vdW-DF-cx gives La3LuSe6 (space group Pnnm) a computed band gap of 0.28 eV. When it is measured, the band gap is 1.26 eV (powder, diffuse reflectance).
PBE0 predicts that Bi2I4O13 (space group P2_12_12_1) has a formation energy of -0.48 eV/atom.
r²SCAN gives Ruddlesden-Popper Sr2TiO4 (on the r2SCAN+rVV10 structure) an electronic permittivity of 4.55. Experimentally, it has an electronic permittivity of 4.5 (powder, infrared reflectivity fit).
GGA-PBE gives Ru2MnGe (space group Fm-3m) a spin moment of Mn of 3.02 μB. Experimentally, it has an ordered moment of 3.8 μB (for Mn, neutron diffraction).
optB88-vdW gives MoPt2-type VPt2 (space group Immm) a formation energy of -0.56 eV/atom. Experiment gives it a formation enthalpy of -111.6 kJ/mol (direct synthesis calorimetry at 1473 K).
HSE gives huntite-type GdFe3(BO3)4 a spin moment of Gd of 6.91 μB and a spin moment of Fe of 4.07 μB.
PET-OMATPES (a learned potential that was trained on r2SCAN), at its own relaxed structure and not DFT's gives rocksalt ScN a volume of 11.5 Å³/atom. When it is measured, the volume is 10.94 Å³/atom (diffraction).
LAK predicts that Ba3ThSe7 (space group Imm2) (on the r2SCAN+rVV10 structure) has a computed least direct gap of 1.45 eV.
rev-vdW-DF2 gives C15 ZrCo2 a volume of 13.4 Å³/atom. In the lab, it shows a volume of 13.89 Å³/atom (diffraction).
MS2 predicts that Re4Si7 (space group Cm) has a volume of 13.6 Å³/atom.
r2SCAN+rVV10 predicts that Ba6Al4(B6O13)(B6O14)(BO3)2 (space group P-1) has a lattice constant a of 6.994 Å, a lattice constant b of 13.835 Å, a lattice constant c of 14.700 Å, a cell angle α of 86.36 degrees, a cell angle β of 89.05 degrees and a cell angle γ of 83.25 degrees.
HSE predicts that LaPt (space group Cmcm) has a volume of 25.4 Å³/atom.
revPBE predicts that L21 Ni2NbGa has a volume of 13.6 Å³/atom.
rVV10 predicts that Cs2CuCl4 (space group Pnma) has a volume of 31.8 Å³/atom. Measurements on it find a volume of 32.85 Å³/atom (diffraction).
G0W0@PBE gives Sr2ZnSn2OS6 (space group P-42_1m) (on the r2SCAN structure) a computed least direct gap of 3.51 eV. In the lab, Sr2ZnSn2OS6 (P-421m) shows a band gap of 3.52 eV.
r2SCAN+rVV10 gives CoGa3 (space group P42/mnm) a cohesive energy of 3.72 eV per atom.